First-principles data

Task: estimate the r2SCAN result for TiAu6Sn (space group C2/m).
Answer: atomic volume 18.0 Å³/atom

Q: What does PBEsol give for In5Al2N3P4 (space group R3m, #160)?
A: The atomic volume is 19.5 Å³/atom.

Q: What does PET-OMat-S (machine-learned potential) give for calcite-type InBO3 (space group R-3c, #167) (-2% [1-100] uniaxial strain)?
A: The atomic volume is 10.8 Å³/atom.
In experiments on unstrained InBO3 (R-3c), the volume is 10.36 Å³/atom (296 K, diffraction).

Task: estimate the r2SCAN result for BaPdSn2 (space group Cmcm, #63).
Answer: atomic volume 28.1 Å³/atom

Q: What does r2SCAN give for LuSiNO2 (space group Imma, #74)?
A: The atomic volume is 9.4 Å³/atom.

Q: What does PBEsol give for Ca2MoO5 (space group C2, #5)?
A: The atomic volume is 14.8 Å³/atom.

Q: What does HSE06 give for Nb2CoAl4 (space group Cm, #8)?
A: The atomic volume is 15.6 Å³/atom.

Q: What does r2SCAN+SOC give for PtRhNiAl3 (space group I4/mmm, #139)?
A: The atomic volume is 13.1 Å³/atom.

Q: What does optB86b-vdW give for Sn3S2Te (space group P-3m1, #164)?
A: The atomic volume is 26.7 Å³/atom.

Task: estimate the PET-OMat-S (machine-learned potential) result for RuAsSe (space group P21/c, #14).
Answer: atomic volume 18.0 Å³/atom

Q: What does SCAN+rVV10 give for Ba2SrPbS4 (space group P2/m, #10)?
A: The atomic volume is 29.6 Å³/atom.

Task: estimate the SOGGA result for Na2NbBr4I2 (space group I4/mmm, #139).
Answer: atomic volume 31.3 Å³/atom

Q: What does PBEsol give for ordered ZnVSe1.5S1.5 (space group Pm, #6) (remark: doubtful: it relaxed to a cell whose proportions differ from the given one's by over 8%)?
A: The atomic volume is 18.8 Å³/atom.

Q: What does SevenNet-l3i5 (machine-learned potential) give for InB4N5 (space group I-4, #82)?
A: The atomic volume is 7.5 Å³/atom.

Q: What does vdW-DF3-opt1 give for Y4BiS3 (space group I4/mmm)?
A: The atomic volume is 23.3 Å³/atom.

Q: What does HSE06 give for BeCAs2 (space group I-42d, #122)?
A: The atomic volume is 15.0 Å³/atom.